WBC in #187 by r2SCAN meta-GGA → N(E) within ~0.2 eV of E<sub>F</sub> 0.448 states/eV per atom, avg. Fermi velocity v<sub>F</sub> 5.839 10⁵ m/s
CoPd<sub>2</sub>Ni intermetallic in #123 by BLYP → N(E) within ~0.2 eV of E<sub>F</sub> 1.580 states/eV per atom, spin polarization ratio near the Fermi energy -82.94 %, maximum site-projected spin moment 1.949 Bohr magnetons
GaAlSb2 in C2/m by DFT (PBE) → N(E) within ~0.2 eV of E<sub>F</sub> 0.346 states/eV per atom, avg. Fermi velocity v<sub>F</sub> 9.662 10⁵ m/s, G<sub>Hill</sub> 28.32 GPa, VRH Young's modulus 71.73 GPa, Poisson's ratio from the Hill-averaged bulk and shear moduli 0.266, longitudinal acoustic velocity (polycrystalline average) 3.877 km/s
iron(II) iodide (FeI<sub>2</sub>), freestanding sheet, uniaxial strain ε<sub>xx</sub> = +1%, x ∥ shortest lattice vector by DFT (PBEsol) → N(E) within ~0.2 eV of E<sub>F</sub> 1.141 states/eV per atom, spin polarization ratio near the Fermi energy -98.01 %, maximum site-projected spin moment 3.361 Bohr magnetons, strain energy E<sub>s</sub> 0.515 meV/atom, 2D uniaxial stress σ (positive in tension) 0.353 N/m
titanium niobium vanadium nitride Ti<sub>2</sub>Nb<sub>2</sub>VN<sub>5</sub> in #107, biaxial ε<sub>∥</sub> = +1%, (100) plane by SCAN → N(E) within ~0.2 eV of E<sub>F</sub> 0.497 states/eV per atom
CaCu5-type LaCo<sub>5</sub> by DFT-LDA → N(E) within ~0.2 eV of E<sub>F</sub> 1.703 states/eV per atom, spin polarization ratio near the Fermi energy -70.42 %, maximum site-projected spin moment 1.380 Bohr magnetons; vs observed: ordered moment = 1.76 μB (for Co, 293 K, time-of-flight neutron powder diffraction)
hafnium titanium nitride HfTi<sub>3</sub>N<sub>2</sub> in #38 by DFT (PBE) → N(E) within ~0.2 eV of E<sub>F</sub> 0.470 states/eV per atom
TiMo<sub>2</sub> intermetallic in #69 by DFT (PBEsol) → N(E) within ~0.2 eV of E<sub>F</sub> 1.019 states/eV per atom, avg. Fermi velocity v<sub>F</sub> 4.680 10⁵ m/s
Sn6SbAs3 in R-3m by PBE+D3(BJ) (remark: doubtful: the k-mesh, or the interpolation on it, may be too coarse) → N(E) within ~0.2 eV of E<sub>F</sub> 0.275 states/eV per atom
indium suboxide (In<sub>2</sub>O) in #224 by DFT (PBEsol) → N(E) within ~0.2 eV of E<sub>F</sub> 0.526 states/eV per atom, stiffness matrix element C11 74.04 GPa, stiffness matrix element C12 48.49 GPa, stiffness matrix element C44 -11.79 GPa
Au<sub>2</sub>BiSn intermetallic in #187 by DFT (PBE) → N(E) within ~0.2 eV of E<sub>F</sub> 0.454 states/eV per atom
MoRh intermetallic in #166, biaxial ε<sub>∥</sub> = +1%, (0001) plane by r2SCAN meta-GGA → N(E) within ~0.2 eV of E<sub>F</sub> 0.864 states/eV per atom, avg. Fermi velocity v<sub>F</sub> 6.213 10⁵ m/s
lanthanum digermanide (LaGe<sub>2</sub>) in #191 by r2SCAN meta-GGA → N(E) within ~0.2 eV of E<sub>F</sub> 0.655 states/eV per atom, avg. Fermi velocity v<sub>F</sub> 5.885 10⁵ m/s
CoNiGeSi in P21, +3% biaxial strain in the (010) plane, other dimensions held by r2SCAN meta-GGA → N(E) within ~0.2 eV of E<sub>F</sub> 0.457 states/eV per atom
ferrite (iron) by DFT (PBE) → N(E) within ~0.2 eV of E<sub>F</sub> 0.957 states/eV per atom, avg. Fermi velocity v<sub>F</sub> 3.896 10⁵ m/s, spin polarization ratio near the Fermi energy 46.26 %, G<sub>Hill</sub> 82.31 GPa, VRH Young's modulus 215.4 GPa, stiffness matrix element C11 271.8 GPa; vs observed: shear modulus = 82 GPa (polycrystal, electrolytic), Young's modulus = 197 GPa (298 K), C11 = 231.4 GPa (bcc, single crystal, 298 K)
TaMo intermetallic in #65 by DFT-LDA → N(E) within ~0.2 eV of E<sub>F</sub> 0.709 states/eV per atom, avg. Fermi velocity v<sub>F</sub> 6.618 10⁵ m/s